Task: estimate the OFR2 result for HfNiGeSi (P4/nmm).
Answer: DOS near E_F (about ±0.2 eV) 0.535 states/eV per atom

Q: What does r2SCAN meta-GGA give for MoCrSb₄ (Cm) ((001)-plane biaxial strain: +2.4%)?
A: The unit cell dimension a is 10.37 Å, the unit-cell parameter b is 3.801 Å, the unit-cell parameter c is 8.173 Å, the density is 7.782 g/cm³, the average nearest-neighbour interatomic distance is 2.813 Å and the smallest first-neighbour distance of chromium is 2.755 Å.

Q: What does r2SCAN+D3(BJ) give for ordered GaSe₀.₅S₀.₅ (R3m) ((0001)-plane biaxial strain: +2%)?
A: The calculated band-gap energy is 1.28 eV.

Q: What does DFT (PBEsol) give for CrNbCN (P4/mmm) (+2.4% biaxial strain in the (001) plane, other dimensions held)?
A: The average nearest-neighbour interatomic distance is 2.095 Å, the smallest first-neighbour distance of carbon is 2.095 Å and the maximum first-shell C–neighbour separation r_max is 2.227 Å.

Task: estimate the TASK result for ordered Bi₂Se₀.₂₅S₁.₂₅Te₁.₅ (Pm).
Answer: calculated direct gap E_g,dir 0.908 eV

Task: estimate the rev-vdW-DF2 result for NbPtS₂Se₂ (R3m) (pressure: 3 GPa).
Answer: volume 18.9 A^3/atom

Task: estimate the HSE06 hybrid DFT result for Nb₄Ta₃Mo₂ (P3̄m1) (pressure: 6 GPa).
Answer: calculated band-gap energy 0.00 eV

Q: What does r2SCAN meta-GGA give for Ag₃AuSe₂ (R32)?
A: The volume is 22.3 A^3/atom.
Experiment gives Ag3AuSe2 (I4132) a volume of 20.52 Å³/atom (diffraction).

Q: What does DFT-LDA give for TiC (titanium carbide) (Cmmm)?
A: The volume is 10.0 A^3/atom.
In the lab, TiC (Fm-3m) shows a volume of 10.13 Å³/atom (diffraction).

Q: What does r2SCAN meta-GGA give for Rb₂NaZnF₆ (Fm3̄m)?
A: The lowest q = 0 optical phonon frequency ν_opt (minus sign if imaginary) is 93.46 cm-1.

Task: estimate the r2SCAN0 result for ordered RuAs₁.₅P₀.₅ (Pm) ((001)-plane biaxial strain: -2.4%).
Answer: calculated direct gap E_g,dir 2.437 eV

Q: What does optPBE-vdW give for RuMn₂Al₃ (P4/mmm)?
A: The volume is 13.3 A^3/atom.

Q: What does DFT (PBEsol) give for BaAl₂HfO₆ (P4/mmm)?
A: The formation energy per atom is -3.01 eV/atom.

Q: What does r2SCAN+rVV10 give for Sn₃Zr₂SSe₉ (P3m1)?
A: The volume is 25.7 A^3/atom.

Q: What does WC give for Li₂AgF₃ (P3̄m1)?
A: The volume is 10.1 A^3/atom.

Q: What does r2SCAN meta-GGA give for Ti₅Mo₃C₂N₂ (C2) (applied [100]–[010] shear of +2.25%)?
A: The average nearest-neighbour interatomic distance is 2.060 Å, the smallest first-neighbour distance of nitrogen is 2.031 Å and the maximum first-shell N–neighbour separation r_max is 2.169 Å.

Task: estimate the vdW-DF2 result for C₈H₇NO₂ (P2₁) (remark: doubtful).
Answer: m_e* 3.98 m0

Q: What does MACE-MPA-0 (machine-learned potential) give for RuAl₃ (P6₃/mmc) ((112̄0)-plane biaxial strain: +1%)?
A: The ΔE vs. the undeformed cell is 2.407 meV per atom and the ⟨σ_∥⟩ (tension positive) is 2.452 GPa.

Q: What does DFT (PBEsol) give for Co3BSn (Pm-3m)?
A: The volume is 11.1 A^3/atom.

Q: What does SevenNet-l3i5 (machine-learned potential) give for Ir₃Cu₂Zn₃ (Immm)?
A: The formation energy per atom is -0.10 eV/atom.

Task: estimate the DFT-LDA result for TiTaNbN₃ (P3m1) (pressure: 6 GPa).
Answer: calculated band-gap energy 0.00 eV

Q: What does r2SCAN meta-GGA give for Fe2CoGe (F-43m) (+2% uniaxial strain along [001], other dimensions held) (remark: doubtful: the reference from which the result counts may be unsound)?
A: The ΔE vs. the undeformed cell is 1.657 meV per atom.

Q: What does DFT (PBEsol) give for MnAl₂SnO₆ (R3)?
A: The stiffness matrix element C44 is 86.29 GPa, the largest atomic spin magnetic moment is 4.188 μ_B, the Voigt-Reuss-Hill Poisson ratio ν_VRH is 0.281, the aggregate compressional wave velocity V_P is 7.685 km s⁻¹, the polycrystalline shear wave velocity is 4.242 km s⁻¹ and the elastic Debye temperature θ_D is 654.2 K.

Q: What does r2SCAN meta-GGA give for stannite-type silver zinc tin sulfide (pressure: 4.5 GPa)?
A: The calculated direct gap E_g,dir is 0.771 eV.

Task: estimate the r2SCAN meta-GGA result for Ag₅PO₄F₂ (Amm2) (under uniaxial strain of +3% in the [100] direction).
Answer: ΔE vs. the undeformed cell 2.358 meV per atom and uniaxial stress σ (positive in tension) 1.777 GPa

Task: estimate the PET-MAD-S 1.6+D3(BJ) (machine-learned potential) result for C9H11NO3 (P1) (at 1 GPa).
Answer: lowest q = 0 optical phonon frequency ν_opt (minus sign if imaginary) 95.30 cm-1

Task: estimate the DFT (PBEsol) result for MnNi₇ (P6̄m2).
Answer: total magnetic moment per atom 0.92 μ_B/atom

Q: What does N12 give for Rb₂CuPo₂ (Ibam)?
A: The DOS near E_F (about ±0.2 eV) is 0.927 states/eV per atom.

Task: estimate the r2SCAN meta-GGA result for Nb₂CrSi₆ (C222).
Answer: formation energy per atom -0.36 eV/atom

Q: What does HSE06 hybrid DFT give for Mg₂Pt₉Ni (P4/mmm)?
A: The formation energy per atom is -0.47 eV/atom.

Task: estimate the DFT (PBEsol) result for Fe4Co4N (I4/mmm) (+3.6% shear strain between [110] and [001]).
Answer: average nearest-neighbour interatomic distance 1.992 Å, smallest first-neighbour distance of cobalt 1.838 Å and maximum first-shell Co–neighbour separation r_max 3.173 Å

Q: What does HSE06 hybrid DFT give for FeCoPd₄Cu₁₀ (C2/m)?
A: The DOS near E_F (about ±0.4 eV) is 0.268 states/eV per atom, the spin polarization around the Fermi energy is -14.86 % and the largest atomic spin magnetic moment is 3.340 μ_B.